{"formula": "monoclinic MgAsS3", "sg": "#12", "xc": "r2SCAN+rVV10", "formation energy [eV per atom]": -0.70}
{"formula": "BiMg2O4", "sg": "Fd-3m", "xc": "r²SCAN", "formation energy [eV per atom]": -2.13}
{"formula": "Cu6ZnIn", "sg": "Pmm2", "xc": "r²SCAN", "formation energy [eV per atom]": -0.03}
{"formula": "Y11ScIn12S36", "sg": "Pm", "xc": "HSE06+D3", "formation energy [eV per atom]": -1.47}
{"formula": "hexagonal Sc3CsTe4", "sg": "#194", "xc": "r2SCAN+rVV10", "formation energy [eV per atom]": -1.39}
{"formula": "triclinic Sn15Ca16AsO48", "sg": "#2", "xc": "r²SCAN", "formation energy [eV per atom]": -2.46}
{"formula": "monoclinic GaCdAgSe3", "sg": "#8", "xc": "HSE06", "formation energy [eV per atom]": -0.61}
{"formula": "monoclinic K3SbO4", "sg": "#13", "xc": "r²SCAN", "formation energy [eV per atom]": -1.70}
{"formula": "cubic BiNi6Y12", "sg": "#204", "xc": "r²SCAN", "formation energy [eV per atom]": -0.38}
{"formula": "P2Se3", "sg": "P21/c", "xc": "r2SCAN+rVV10", "formation energy [eV per atom]": -0.07}
{"formula": "tetragonal Hf2Ba3O7", "sg": "#139", "xc": "r2SCAN+rVV10", "formation energy [eV per atom]": -3.61}
{"formula": "triclinic V2B2O5", "sg": "#2", "xc": "r2SCAN+U", "formation energy [eV per atom]": -2.45}
{"formula": "tetragonal Pd2USi2", "sg": "#139", "xc": "r²SCAN", "formation energy [eV per atom]": -0.74}
{"formula": "monoclinic GaCdF5", "sg": "#15", "case": "no spin", "xc": "r²SCAN", "formation energy [eV per atom]": -2.71}
{"formula": "hemimorphite (Zn4Si2O7(OH)2·H2O)", "xc": "r²SCAN", "formation energy [eV per atom]": -1.88, "observed": "formation enthalpy -3865 kJ/mol for Zn4Si2H4O10 (298.15 K, melt solution calorimetry)"}
{"formula": "rhombohedral Sc5SeS4", "sg": "#166", "xc": "r²SCAN", "formation energy [eV per atom]": -2.05}
{"formula": "orthorhombic HfRbF5", "sg": "#64", "xc": "r²SCAN", "formation energy [eV per atom]": -3.89}
{"formula": "LaPO4", "sg": "P21/c", "xc": "r²SCAN", "formation energy [eV per atom]": -3.31, "observed": "formation enthalpy -1994 kJ/mol (powder, 298 K, oxide melt solution calorimetry)"}
{"formula": "triclinic Bi5NaO8", "sg": "#2", "xc": "HSE06", "formation energy [eV per atom]": -1.17}
{"formula": "tetragonal Ni2Fe3", "sg": "#123", "xc": "r²SCAN", "formation energy [eV per atom]": -0.07}
{"formula": "orthorhombic ZnLa3O6", "sg": "#36", "xc": "r²SCAN", "formation energy [eV per atom]": -3.02}
{"formula": "ScGe3", "sg": "Cmcm", "xc": "r2SCAN+rVV10", "formation energy [eV per atom]": -0.42}
{"formula": "orthorhombic Ag2BaTe2", "sg": "#62", "xc": "r2SCAN+rVV10", "formation energy [eV per atom]": -0.92}
{"formula": "weberite-type Cd2Sb2O7", "xc": "r²SCAN", "formation energy [eV per atom]": -1.54}